Within LDA, a 2D sheet of GaTe is found to have a mean in-plane Young's modulus of the sheet of 61.64 N/m.
Bi2FeAlO6 (space group Pmm2) (+1% biaxial strain in the (001) plane) was studied in r²SCAN+rVV10 (remark: not the ground state), where its largest spin moment on one atom equals 4.057 μB.
Within MACE-MPA-0 (machine-learned potential), AuCuSb (space group P4/nmm) (remark: doubtful: it relaxed to a cell whose proportions differ from the given one's by over 8%) is found to have a shear modulus (Hill average) of 13.12 GPa, a Young's modulus (Hill average) of 37.15 GPa, an elastic constant C11 of 82.71 GPa, an elastic constant C12 of 59.52 GPa, an elastic constant C13 of 80.12 GPa and an elastic constant C33 of 113.0 GPa.
SrBiFeMnO6 (space group #146) was studied in LDA, where its net moment equals 0.79 μB per atom.
Within revPBE, TiTa (space group #221) is found to have a density of states at the Fermi level of 2.099 states/eV per atom and a mean Fermi velocity of 3.650 10⁵ m/s.
Within PBE+U, LuCoGe2O7 (space group #67) is found to have a lattice constant a of 7.807 Å, a lattice constant b of 13.06 Å and a lattice constant c of 4.775 Å.
Within SevenNet-l3i5+D3(BJ) (machine-learned potential), Sn2S3Se (space group P3m1) is found to have a volume of 23.9 Å³ per atom.
NiMn (space group #166) was studied in GGA-PBEsol, where its density of states within about 0.2 eV of the Fermi level equals 1.600 states/eV per atom and its mean Fermi velocity equals 2.898 10⁵ m/s.
Within GGA-PBEsol, PbZrO3 (space group #99) is found to have a volume of 14.4 Å³ per atom. In experiments on PbZrO3 (Pbam), the volume is 14.25 Å³/atom (300 K, diffraction).
Within SevenNet-l3i5 (machine-learned potential), In2GaYN4 (space group #6) (uniaxial ε_[001] = +2%, ε_⊥ = 0) is found to have an energy relative to the unstrained cell of 3.946 meV/atom and a uniaxial stress, positive in tension of 4.062 GPa.
ordered W0.5Mo0.5O3 (space group #99) was studied in LDA (remark: without LO-TO splitting), where its top optical phonon equals 1040 cm⁻¹.
Ga4AlP2Sb3 (space group R3m) was studied in r²SCAN (remark: doubtful: it includes the strain energy of another functional's geometry), where its energy of formation equals -0.26 eV per atom.
Within r²SCAN, CaAl2HfO6 (space group #155) (2.5 GPa) is found to have a volume of 9.6 Å³ per atom.
Bi2TaSe3 (space group #156) was studied in PBE+D3(BJ), where its density of states within about 0.4 eV of the Fermi level equals 0.550 states/eV per atom.
Within PET-OMAD-S+D3(BJ) (machine-learned potential), Sc3In2Al3N8 (space group #8) (50% unlike-species pairs, Cm ordering) is found to have an energy relative to the C2/m order with 33% unlike pairs of 0.989 meV/atom.
Within CHGNet 0.3.0 (machine-learned potential), K2Se3 (space group #36) ((010) plane strained biaxially by -3%) (remark: doubtful: it relaxed to a cell whose proportions differ from the given one's by over 8%) is found to have an energy relative to the unstrained cell of 1.256 meV/atom and a mean in-plane stress, positive in tension of -0.199 GPa.
Within MS2, CaCu2O2 (space group #141) is found to have a computed band gap of 1.56 eV.
YScAuGa (space group #111) was studied in GGA-PBEsol, where its energy of formation equals -0.71 eV per atom.
Within PBE+D3(BJ), B3 AlAs (2 GPa) is found to have a volume of 22.2 Å³ per atom. Experimentally, AlAs (F-43m) at ambient pressure has a volume of 22.67 Å³/atom (diffraction).
Within GGA-PBE, CrN (space group #139) (biaxially strained by +2.4% in the (001) plane, cell otherwise fixed) is found to have a net moment of 0.00 μB per atom.
Within PBE+D3(BJ), ordered GaP0.5As0.5 (space group #156) (remark: without LO-TO splitting) is found to have a top optical phonon of 355 cm⁻¹.
MgAl7 (space group #166) was studied in PET-OMAD-S (machine-learned potential), where its energy of formation equals 0.02 eV per atom.
ordered Ga0.75In0.25N (space group #156) was studied in GGA-PBEsol, where its density equals 6.386 g/cm³, its mean distance to the nearest neighbour equals 1.962 Å, its lattice constant a equals 3.264 Å, its lattice constant c equals 10.71 Å and its mean distance from the In site to its 4 nearest neighbours equals 2.102 Å.
CuNi4GaSe8 (space group #216) ((110) plane strained biaxially by +1.5%) was studied in GGA-PBEsol (remark: doubtful), where its mean in-plane stress, positive in tension equals 1.831 GPa.
Pr2CN2O2 (space group #164) (+1.5% uniaxial strain parallel to [11-20]) was studied in GGA-PBEsol, where its net moment equals 0.57 μB per atom.
TiW2TaSi4 (space group #25) was studied in PET-MAD-S 1.6 (machine-learned potential) (remark: doubtful: it relaxed to a cell whose proportions differ from the given one's by over 8%), where its energy of formation equals -0.21 eV per atom.
Within GGA-PBEsol, Hf4PtZn (space group C2/m) is found to have an energy of formation of -0.57 eV per atom.
Within MACE-MPA-0 (machine-learned potential), Co (space group Fm-3m) is found to have a volume of 10.9 Å³ per atom. Experiment gives it a volume of 11.13 Å³/atom (diffraction).
Within LDA, SnSi3C2Ge2 (space group #156) ((0001) plane strained biaxially by -1%) is found to have a volume of 16.2 Å³ per atom.
Within LDA, W3S5Se (space group Cm) (+3% biaxial strain in the (001) plane) is found to have a computed band gap of 0.57 eV.
Zr3Cu4Ge2 (space group #189) was studied in GGA-PBE, where its volume equals 16.2 Å³ per atom.
Within LDA, TaNb3C2N2 (space group #166) (remark: doubtful: it includes the strain energy of another functional's geometry) is found to have an energy of formation of -1.15 eV per atom.